PET-OMat-S (machine-learned potential) predicts that CoIr2Si6 (I4/mmm) has a lowest zone-centre optic mode frequency (negative when imaginary) of 84.74 cm-1. PBEsol gives GeSn2N4 (R3m, no. 160) an elastic Debye temperature θ_D of 563.0 K. r²SCAN+D3(BJ) gives Al4TeSeS2 (P3m1) (at 6 GPa) a lattice constant a of 3.633 Å, a unit cell dimension c of 15.22 Å, a crystal density of 3.615 g/cm³, a mean nearest-neighbor separation of 2.386 Å, a minimum first-shell distance around Te of 2.544 Å and a maximum distance from Te to its first-shell neighbors of 2.544 Å. MACE-MPA-0 (machine-learned potential) predicts that La2TiFeO6 (Amm2, no. 38) has a shear modulus (VRH average) of 14.38 GPa, a Young's modulus E in the Hill approximation of 38.99 GPa, a VRH Poisson's ratio of 0.356, a longitudinal sound velocity v_l (polycrystalline) of 4.104 km s⁻¹, a S-wave velocity of the polycrystalline material of 1.943 km s⁻¹ and an elastic Debye temperature θ_D of 236.6 K. PBEsol predicts that BaPb3Al2Ta2O12 (I4mm, no. 107) has a B_0 of 184 GPa. PET-MAD-S 1.6+D3(BJ) (machine-learned potential) predicts that InGaAlSb3 (P3m1) has a c44 of 21.88 GPa, a VRH Poisson's ratio of 0.283, a theoretical Vickers hardness (H_v, empirical model) of 3.681 GPa, a longitudinal sound velocity v_l (polycrystalline) of 3.929 km s⁻¹, a S-wave velocity of the polycrystalline material of 2.161 km s⁻¹ and an elastic Debye temperature θ_D of 229.3 K. PBEsol predicts that RuCo7 (P4/mmm, no. 123) has a volume of 10.7 Å^3/atom. PBE+U gives Sr5VCr4O14 (P-3m1, no. 164) a formation energy of -2.71 eV per atom. GFN1-xTB (tight binding) predicts that Ge3Sn (P2/m, no. 10) (remark: without LO-TO splitting) has an ω_max(Γ) of 270 cm-1. PBEsol predicts that Ni3Sn4 (C2/m, no. 12) has a lattice constant a of 12.12 Å, a unit-cell parameter b of 4.034 Å, a unit cell dimension c of 5.187 Å, a crystal density of 8.838 g/cm³, a mean nearest-neighbor separation of 2.570 Å and a conventional unit-cell parameter β of 105.3 degrees. When it is measured, a = 12.214, b = 4.06, c = 5.219 Å (diffraction, on the paper's own axes) and the density is 8.65 g/cm³ (298 K). LDA predicts that TaMoC2 (P4/mmm) (+2% uniaxial strain along [110]) has a near-Fermi-level density of states (DOS, window half-width ≈ 0.2 eV) of 0.475 states/eV per atom. PBEsol gives AlB2-type yttrium diboride a crystal density of 5.173 g/cm³, a mean nearest-neighbor separation of 2.156 Å, a lattice constant a of 3.275 Å, a unit cell dimension c of 3.819 Å and a mean bond length between the B site and its 3 nearest neighbours of 1.891 Å. As measured, YB2 (P6/mmm) has a density of 5.07 g/cm³ (AlB2 type, calculated from lattice constants, X-ray density) and a = 3.3 Å (AlB2 type). HSE06@PBE gives Na4Au2SbAs (Amm2, no. 38) a theoretical band gap E_g of 0.73 eV. PBEsol gives Co2Cu (P-3m1, no. 164) (+3% biaxial strain parallel to (0001), zero out-of-plane strain) a mean nearest-neighbor separation of 2.447 Å, a minimum first-shell distance around Co of 2.402 Å and a maximum distance from Co to its first-shell neighbors of 2.563 Å. AM05 gives a 2D sheet of InGaSeTe (ε_biax = +2.4% in plane) a theoretical band gap E_g of 0.75 eV. PBEsol gives C15 CaAl2 (Fd-3m) (+1% biaxial strain in the (001) plane) a theoretical band gap E_g of 0.00 eV. PBEsol+U predicts that PbSrTi2O6 (Pmm2, no. 25) (remark: doubtful) has a conduction-band effective mass of 1.06 m₀. PET-OMat-S+D3(BJ) (machine-learned potential) gives Al2SeS (P-6m2, no. 187) a lowest zone-centre optic mode frequency (negative when imaginary) of 27.30 cm-1. PBEsol gives body-centered tetragonal indium metal (remark: doubtful: the k-mesh, or the interpolation on it, may be too coarse) a mean nearest-neighbor separation of 3.251 Å, a lattice constant a of 3.469 Å, a unit cell dimension c of 4.267 Å and a mean bond length between the In site and its 10 nearest neighbours of 3.294 Å. Experiment gives In (I4/mmm) a = 3.25, c = 4.95 Å (tetragonal). PBEsol predicts that cubic inverse perovskite Ca3GeO has a crystal density of 3.392 g/cm³, a mean nearest-neighbor separation of 2.532 Å, a lattice constant a of 4.676 Å and a mean bond length between the Ge site and its 12 nearest neighbours of 3.306 Å. Measurements on it find a = 4.728 Å (diffraction). PET-OMat-S (machine-learned potential) gives MnFe3 (Pmm2, no. 25) ((010) biaxial strain, ε = -1.6%) a volume of 10.0 Å^3/atom. PBE predicts that ZrW2MoN4 (P2/m, no. 10) ((001) biaxial strain, ε = -2%) has a near-Fermi-level density of states (DOS, window half-width ≈ 0.2 eV) of 0.403 states/eV per atom. PET-OMAD-S+D3(BJ) (machine-learned potential) gives Ge3SiO8 (C2/m, no. 12) (uniaxial strain ε = -1.6% along [001]) a volume of 8.8 Å^3/atom. PBEsol predicts that YMnCo (Imma) (-2% biaxial strain in the (001) plane) has a lattice constant a of 4.964 Å, a unit-cell parameter b of 5.094 Å, a unit cell dimension c of 7.085 Å, a crystal density of 7.517 g/cm³, a mean nearest-neighbor separation of 2.641 Å and a minimum first-shell distance around Co of 2.510 Å. PBE gives spinel tricobalt tetraoxide a theoretical minimum direct band gap of 0.339 eV. PW91 predicts that face-centered cubic iridium has a c44 of 253.8 GPa. Experiment gives it a C44 of 256 GPa (fcc, 298 K). rSCAN predicts that nickel monosilicide (Cmmm, no. 65) (in the unit cell of TiSi) has a net magnetization of 0.00 μB/atom. PBEsol predicts that In4PSb3 (Pmm2, no. 25) (uniaxial strain ε = +3.6% along [001]) has a maximum distance from Sb to its first-shell neighbors of 2.852 Å and a mean transverse normal strain of -1.214 %. LDA predicts that wurtzite SiGe (P6_3mc, no. 186) (-3.6% axial strain along [0001] at fixed cross-section) has a theoretical minimum direct band gap of 0.298 eV. PET-OMat-S (machine-learned potential) gives CoNi2Cu2 (R3m) a shear modulus (VRH average) of 76.64 GPa, a Young's modulus E in the Hill approximation of 201.1 GPa, a c11 of 313.8 GPa, a c12 of 126.7 GPa, a c13 of 100.0 GPa and a c33 of 324.2 GPa. non-SCC DFTB (tight binding) predicts that orthorhombic tridymite (silicon dioxide) (C222_1, no. 20) ((001) biaxial strain, ε = +1%) has an E_strain of 0.650 meV per atom and a half-trace of the in-plane stress tensor (compression negative) of 0.748 GPa. PBE predicts that velikite (Cu2HgSnS4) has a lattice constant a of 5.639 Å, a unit cell dimension c of 11.06 Å, a crystal density of 5.425 g/cm³, a mean nearest-neighbor separation of 2.379 Å and a shortest Hg nearest-neighbor distance of 2.596 Å. Measurements on Cu2HgSnS4 (I-42m) find a = 5.58 Å (tetragonal) and a density of 5.646 g/cm³ (stannite, 300 K, X-ray).